r2SCAN predicts that tetragonal TaAgCuAl intermetallic (No. 99) has an electronic DOS in a window of about ±0.2 eV centered on the Fermi energy of 0.285 states/eV per atom and an avg. Fermi velocity v<sub>F</sub> of 6.685 10⁵ m/s.
PBEsol gives B2 CoAl (Pm-3m) an electronic DOS in a window of about ±0.2 eV centered on the Fermi energy of 0.410 states/eV per atom, an avg. Fermi velocity v<sub>F</sub> of 3.253 10⁵ m/s, a Hill shear modulus of 119.9 GPa, a Young's modulus E in the Hill approximation of 298.8 GPa, a C11 of 305.0 GPa and a C12 of 141.5 GPa. Experimentally, it has a Young's modulus of 294 GPa (B2).
WC predicts that half-Heusler MgPdSb has an electronic DOS in a window of about ±0.2 eV centered on the Fermi energy of 0.409 states/eV per atom and an avg. Fermi velocity v<sub>F</sub> of 8.195 10⁵ m/s.
PBEsol gives YAu (Pm-3m) (on the lattice of YRh) an electronic DOS in a window of about ±0.2 eV centered on the Fermi energy of 0.632 states/eV per atom, an avg. Fermi velocity v<sub>F</sub> of 6.420 10⁵ m/s, a free-carrier plasma energy averaged over all directions of 6.222 eV and a ρ × λ (directional average) of 9.059 10⁻¹⁶ Ω m².
vdW-DF-cx gives rhombohedral Sb (R-3m) (+1% biaxial strain in the (0001) plane) (remark: doubtful: the k-mesh, or the interpolation on it, may be too coarse) an electronic DOS in a window of about ±0.2 eV centered on the Fermi energy of 0.059 states/eV per atom.
PBEsol gives cubic YZn intermetallic (No. 221) (on the lattice of YCd) an electronic DOS in a window of about ±0.2 eV centered on the Fermi energy of 1.137 states/eV per atom and an avg. Fermi velocity v<sub>F</sub> of 3.176 10⁵ m/s.
r2SCAN predicts that trigonal TaNbCN (No. 156) has an electronic DOS in a window of about ±0.2 eV centered on the Fermi energy of 0.472 states/eV per atom and an avg. Fermi velocity v<sub>F</sub> of 4.144 10⁵ m/s.
LDA predicts that trigonal Pd<sub>2</sub>CuIn intermetallic (No. 156) has an electronic DOS in a window of about ±0.2 eV centered on the Fermi energy of 0.459 states/eV per atom and an avg. Fermi velocity v<sub>F</sub> of 5.681 10⁵ m/s.
LDA predicts that tetragonal titanium vanadium silicide (TiVSi<sub>2</sub>) (No. 123) has an electronic DOS in a window of about ±0.2 eV centered on the Fermi energy of 0.718 states/eV per atom and an avg. Fermi velocity v<sub>F</sub> of 2.925 10⁵ m/s.
PBEsol gives hexagonal Mo<sub>2</sub>CSi (No. 187) an electronic DOS in a window of about ±0.2 eV centered on the Fermi energy of 0.391 states/eV per atom, an avg. Fermi velocity v<sub>F</sub> of 4.322 10⁵ m/s, a Hill shear modulus of 160.8 GPa, a Young's modulus E in the Hill approximation of 403.6 GPa, a C11 of 425.0 GPa and a C12 of 174.6 GPa.
PBEsol gives hexagonal osmium (Os) (No. 194) (at 3 GPa) an electronic DOS in a window of about ±0.2 eV centered on the Fermi energy of 0.582 states/eV per atom, an avg. Fermi velocity v<sub>F</sub> of 8.076 10⁵ m/s, a Hill shear modulus of 289.8 GPa, a Young's modulus E in the Hill approximation of 715.6 GPa, a C11 of 820.3 GPa and a C12 of 254.6 GPa. Measurements on Os (P63/mmc) at ambient pressure find a shear modulus of 275.2 GPa (single crystal, Hill average of measured single-crystal constants), a Young's modulus of 675.2 GPa (single crystal, Hill average of measured single-crystal constants), a C11 of 749.5 GPa (single crystal, 300 K) and a C12 of 229.9 GPa (single crystal, 300 K).
r2SCAN gives A15 V<sub>3</sub>Au (No. 223) an electronic DOS in a window of about ±0.2 eV centered on the Fermi energy of 1.601 states/eV per atom.